Formula & Space group & System & observed & Theory & Remark & Result \\
\hline
cubic ordered Sn$_{0.875}$Ge$_{0.125}$ & P$\bar{4}$3m & - & - & PET-OMAD-S (machine-learned potential) & - & volume 33 Å³/atom \\
monoclinic Sn$_{2}$LiAg$_{3}$H$_{4}$ & C2 & - & - & PBE & doubtful: it includes the strain energy of another functional's geometry & E$_{form}$ 0.3 eV atom⁻¹ \\
Ge3Sn2SiN8 & Pm & - & - & PET-OMat-S (machine-learned potential) & - & G$_{H}$ 59.95 GPa; Young's modulus (Voigt–Reuss–Hill average) 158.8 GPa; Poisson's ratio from the Hill-averaged bulk and shear moduli 0.325; Vickers hardness predicted by an empirical model 9.052 GPa; polycrystalline longitudinal elastic wave velocity v$_{l}$ 6.698 km s⁻¹; speed of sound (shear waves, polycrystal) 3.411 km s⁻¹ \\
rhombohedral ordered Ta$_{1.5}$Nb$_{1.5}$Pb & R32 & biaxially strained by +1.2% in the (0001) plane & - & PET-OMAD-S (machine-learned potential) & - & volume 19 Å³/atom \\
monoclinic BeGa$_{2}$O$_{4}$ & P2$_{1}$/m & biaxially strained by +2.4% in the (001) plane & - & PBE & - & volume 12 Å³/atom \\
ordered WSe$_{1.5}$Te$_{0.5}$ & - & nanosheet & - & r²SCAN & doubtful & E$_{vac}$ − E$_{CBM}$ 3.4 eV \\
orthorhombic ZrNiSi$_{2}$ & Pmc2$_{1}$ & biaxially strained by +1% in the (100) plane & - & PBEsol & - & mean density of states in a window of roughly ±0.2 eV centred on E$_{F}$ 0.567 states/eV per atom; E$_{strain}$ 2.785 meV per atom; mean biaxial stress (tension positive) 3.022 GPa \\
MgCuO2 & P3m1, No. 156 & - & - & PBEsol & - & spin polarisation of the electronic states near the Fermi level -29.75 % \\
tetragonal RuAl$_{2}$ & I4/mmm & - & - & SCAN & - & volume 14 Å³/atom \\
hexagonal PtSn & - & uniaxial [11$\bar{2}$0] strain of -1% & unstrained PtSn (P63/mmc): volume = 19.81 Å³/atom (diffraction) & MACE-MPA-0 (machine-learned potential) & - & volume 21 Å³/atom \\
orthorhombic ordered SnSe$_{0.5}$Te$_{0.5}$ & Pmn2$_{1}$ & - & - & r²SCAN+rVV10 & - & calculated lowest direct band-gap energy E$_{dir}$ 0.948 eV \\
rhombohedral NiRu & R$\bar{3}$m & - & - & PBEsol & - & D$_{calc}$ 11.03 g/cc; average nearest-neighbor distance ⟨d$_{NN}$⟩ 2.557 Å; cell parameter a 2.587 Å; unit cell dimension c 12.45 Å; average distance from the Ru site to its 12 nearest neighbors 2.572 Å \\